## ordered Cd$_{0.4}$Zn$_{0.6}$Se$_{0.2}$Te$_{0.8}$ (R3m, #160), at 2 GPa
SCAN results
computed smallest direct gap: 0.912 eV

## SrCd$_{2}$As$_{2}$ (P$\bar{3}$m1, #164)
GW (G0W0@PBE) results
computed smallest direct gap: 0.727 eV

## Hf2ZrTiS8 (P-42m), at 5 GPa
LDA results
computed smallest direct gap: 0.477 eV

## LaLuAl$_{2}$O$_{6}$ (R32, #155)
HSE06 results
computed smallest direct gap: 6.721 eV

## GaAl2N3 (Cm)
PBE results
computed smallest direct gap: 3.149 eV
lab value: GaAl2N3 (alloy, P63mc): band gap = 4.87 eV (film, optical transmittance and reflectance)

## Sr$_{2}$ZrSnO$_{6}$ (I4/m, #87), at 2.5 GPa
HSE06 results
computed smallest direct gap: 6.025 eV

## HfSiO4 (Cmmm)
GW (G0W0@PBE) results
computed smallest direct gap: 3.844 eV

## ordered W$_{0.25}$Mo$_{0.75}$S$_{1.75}$Se$_{0.25}$ (P3m1, #156)
r2SCAN+rVV10 results
computed smallest direct gap: 1.353 eV